Sn₃S₂Se₄ (C2/m), two-dimensional (2D) nanosheet, 1-layer by GLLB-SC => calculated bandgap 2.0 eV
Pr₂SnGe₂ (P4/mbm) by r2SCAN meta-GGA => calculated bandgap 0.0 eV
PdPtSe2S2 (P-1) by HSEsol (remark: doubtful: the step to a band edge, which was taken from another method's bands, may not hold here) => calculated bandgap 0.7 eV
orthorhombic zinc silicon nitride, (010) slab, film thickness 9.5 Å by GGA-PBE => calculated bandgap 2.4 eV
In₂AlPSb₂ (P3m1), (112̄0) slab, film thickness 8.7 Å by DFT-LDA => calculated bandgap 0.9 eV
GaAl₂N₃ (Imm2), (010) slab, film thickness 14.1 Å by PBE+D3(BJ) => calculated bandgap 2.3 eV [measured: GaAl2N3 (alloy, P63mc): band gap 4.87 eV (film, optical transmittance and reflectance)]
CdZnTe₂ (P3m1), (112̄0) slab, film thickness 9.0 Å by HSE06@PBE => calculated bandgap 2.4 eV
antimony telluride (R3̄m), two-dimensional (2D) nanosheet, 2-layer slab by HSE06 hybrid DFT => calculated bandgap 0.6 eV [measured: bulk Sb2Te3 (rhombohedral, R-3m): band gap 0.3 eV]
Sn₃PbS₂Se₂, two-dimensional (2D) nanosheet by HSE06 hybrid DFT => calculated bandgap 1.7 eV
1T-hafnium disulfide, two-dimensional (2D) nanosheet, 3-layer slab by GGA-PBE => calculated bandgap 1.2 eV [measured: bulk HfS2 (CdI2-type layered hexagonal, P-3m1): band gap 2.01 eV (single crystal, 300 K, optical absorption)]
manganese aluminum germanide, (100)-oriented film, with a thickness of about 10 Å by r2SCAN meta-GGA => calculated bandgap 0.0 eV
rutile titanium dioxide (P4₂/mnm), (110) slab, film thickness 12.9 Å by r²SCAN+rVV10 => calculated bandgap 2.5 eV [measured: bulk TiO2 (rutile, P42/mnm): band gap 3.0 eV]
SnGe (F-43m), (110) surface, 6.5 Å film, hydrogen-capped by DFT-LDA => calculated bandgap 0.8 eV
Al₂PAs (R3m), (112̄0) slab, film thickness 4.0 Å by SCAN => calculated bandgap 2.4 eV
rutile SnO2 (P42/mnm), (001) surface, 6.4 Å film by r2SCAN meta-GGA => calculated bandgap 1.4 eV [measured: bulk SnO2 (P42/mnm): band gap 3.54 eV]
TaAs2 (C2/m), (100) surface, 12.3 Å film by rSCAN => calculated bandgap 0.0 eV